crystal & space group & case & measured & theory & result \\
\hline
beta-NbPO5 & No. 62 & +1% [100] uniaxial strain & unstrained NbPO5 (Pnma): volume 14.25 Å³/atom (diffraction) & PET-OMat-S+D3(BJ) (machine-learned potential) & volume per atom 15 Å³ per atom \\
Cs2 I6 Pb1 Sn1 & No. 123 & - & Cs2 I6 Pb1 Sn1 (alloy, Pnma): band gap 1.35 eV (film, optical absorption onset) & GW (G0W0@PBE) & computed minimum direct band gap 1.062 eV \\
Hg1 S2 Zn1 & No. 8 & +1.6% biaxial strain parallel to (001), zero out-of-plane strain & - & DFT (r2SCAN) & directional harmonic mean hole mass ⟨1/mh*⟩⁻¹ 0.261 m_e; strain energy 4.957 meV atom⁻¹; half-trace of the in-plane stress tensor (compression negative) 2.225 GPa \\
Nb2 O6 Pb1 Sr1 & No. 123 & - & - & DFT (r2SCAN) & ρ 7.216 g/cm^3; average nearest-neighbor distance 2.185 Å; unit cell dimension a 4.043 Å; c-axis lattice parameter 8.118 Å; average of the 6 shortest interatomic distances from the Nb site 2.024 Å \\